According to PBE+D3(BJ), a 2D form of ordered GaSe0.5S0.5 (P3m1) (3 layers) has an effective mass of electrons of 0.18 m0.
According to MACE-MPA-0 (machine-learned potential), the Pb_In defect in ScInGa2O6 (R3) (1 in 4) has a substitutional energy of 2.18 eV.
At the PBE level, the (11-20) surface of In2AlSb2As (P3m1) (8.9 Å film) shows a theoretical direct band gap of 0.984 eV.
At the PET-OMAD-S (machine-learned potential) level, GaAl3N3P (P3m1) shows a formation enthalpy of -0.84 eV per atom.
At the HSE06@PBE level, the (110) face of stishovite (SiO2) (6.0 Å film) shows an electron affinity (EA) of 3.45 eV. Experimentally, SiO2 (phase not stated) has an electron affinity of 0.9 eV.
At the rev-vdW-DF2 level, the neutral Vac_Cu defect in ScCu2N2I (P-6m2) (24-atom cell, from the pure elements) shows a defect formation enthalpy ΔHf of 0.90 eV.
At the PBEsol level, Ni (Fm-3m) shows a C44 of 153.7 GPa, a max. atomic spin moment ms of 0.675 μ_B, a polycrystalline Poisson's ratio ν (Hill average) of 0.292, an aggregate compressional wave velocity VP of 6.363 km s⁻¹, a polycrystalline shear wave velocity of 3.448 km s⁻¹ and a Debye temperature derived from elastic moduli of 525.0 K. When it is measured, the C44 is 118.5 GPa (single crystal, 298 K, demagnetised), the ordered moment is 0.62 μB (for Ni, neutron scattering), the Poisson's ratio is 0.31 (fcc), the longitudinal speed of sound is 5.81 km/s (298 K), the transverse speed of sound is 3 km/s (approximate) and the Debye temperature is 450 K (low-temperature value).
According to PBEsol, Ag substituting for In (site 2 of 2) in Au2CdInSn (P-6m2) (25% Ag) has an electronic DOS in a window of about ±0.4 eV centered on the Fermi energy of 0.385 states/eV per atom.
According to PBE, the (010) ordered Zr0.5Ti0.5Si surface (Pmn21) (6.8 Å film) has a surface energy σ of 2.37 J m-2.
According to PBE, the C_N defect (next to 2 Hf and 4 Zr) in ordered Hf0.2Zr0.8N (I4/m) (1 in 20) has a substitutional energy of 1.28 eV.
At the LDA level, AlZrNi2In (Cmmm) shows an atomic volume of 15.3 A^3/atom.
At the PBE level, the neutral C_i defect in graphite (C) (P63/mmc) (36-atom cell) (remark: doubtful: the moment doesn't fit the electron count, so bands are partly filled on this k-mesh) shows a total magnetic moment per cell of 1.786 μ_B and a max. atomic spin moment ms of 0.329 μ_B.